Calculated properties

Formula  Space group  Case  Functional  Remark  Calculated E<sub>g</sub> (direct) [eV]  observed
hafnium zirconate (HfZrO<sub>4</sub>)  I4<sub>1</sub>/a  -  revPBE  -  4.290  -
zinc-blende HfC  F-43m  -  PBE0@PBE  doubtful: the step to a band edge, which was taken from another method's bands, may not hold here  1.691  -
NbW2ReS8  Pmm2, no. 25  -  HSE06@PBE  -  1.742  -
1T-hafnium(IV) sulfide  P-3m1  -  GW (G0W0@LDA)  -  2.869  -
LiCuClBr  P3m1  -  HSE06  -  3.200  -
MgZnO2  R3m  +0.8% biaxial strain in the (0001) plane  PBEsol  -  1.583  MgZnO2 (alloy, P63mc): band gap = 4.5 eV (film)
Ge<sub>3</sub>Si<sub>3</sub>N<sub>8</sub>  R3  +1.5% biaxial strain in the (0001) plane  GLLB-SC  -  4.073  -
CdZnS<sub>2</sub>  P3m1  +4.5% biaxial strain in the (11-20) plane, other dimensions held  HSE06@PBE  -  1.965  -